DFT results

## NbCo3Li2O8 (R-3m, No. 166), [1-100] axis strained by -3%, remaining dimensions unchanged
PBE results
computed band gap: 0.80 eV

## Bi2Co2BaO (P4/mmm, No. 123), (001)-plane biaxial strain: -1.5%
PBE results
lattice constant a: 3.777 Å
lattice constant c: 9.427 Å
density: 8.509 g/cm³
mean distance to the nearest neighbour: 2.517 Å
shortest distance from Co to its first shell of neighbours: 1.889 Å
longest distance from Co to its first shell of neighbours: 1.889 Å

## lead metastannate (Pm-3m, No. 221), with the lattice vectors of PbTiO3
PBE results
computed band gap: 2.67 eV
experimental value: unstrained PbSnO3 (Fd-3m): band gap 2.8 eV (powder, UV-vis diffuse reflectance)

## Hf2CN (C2), +2.25% biaxial strain in the (001) plane, other dimensions held
PBE results
density of states within about 0.4 eV of the Fermi level: 0.240 states/eV per atom
energy relative to the unstrained cell: 21.79 meV/atom
mean in-plane stress, positive in tension: 12.59 GPa